[r²SCAN] MoSSe (#186) (remark: doubtful: it includes the strain energy of another functional's geometry): formation enthalpy = -0.8 eV atom⁻¹
[r²SCAN] CaMg4La (#216): formation enthalpy = -0.1 eV atom⁻¹
[PBE] TaSe2, sheet (remark: doubtful: it includes the strain energy of another functional's geometry): formation enthalpy = -0.8 eV atom⁻¹
[SCAN] cubic perovskite BaMoO3 (#221): formation enthalpy = -2.6 eV atom⁻¹; vs expt.: formation enthalpy = -1227 kJ/mol (give or take 0.031, at 298 K, by bomb calorimetry and emf)
[r2SCAN+rVV10] TaSbMo2O11 (R3m) (remark: doubtful: it includes the strain energy of another functional's geometry): formation enthalpy = -2.2 eV atom⁻¹
[PET-OMat-S (machine-learned potential)] WReTe4 (#187) (remark: doubtful: it includes the strain energy of another functional's geometry): formation enthalpy = 0.1 eV atom⁻¹
[r2SCAN+D3(BJ)] Ge3S2Se4 (#164): formation enthalpy = -0.2 eV atom⁻¹
[WC] TiZrMoSi6 (#3): formation enthalpy = -0.6 eV atom⁻¹
[SevenNet-l3i5 (machine-learned potential)] PbHfO3 (#99): formation enthalpy = -2.6 eV atom⁻¹
[PET-OMat-S (machine-learned potential)] BaHfH6 (#166): formation enthalpy = -0.2 eV atom⁻¹
[PBE] HgTeWO6 (#113) (remark: doubtful: it includes the strain energy of another functional's geometry): formation enthalpy = -1.3 eV atom⁻¹
[rev-vdW-DF2] SiPSe3 (C2/m): formation enthalpy = 0.0 eV atom⁻¹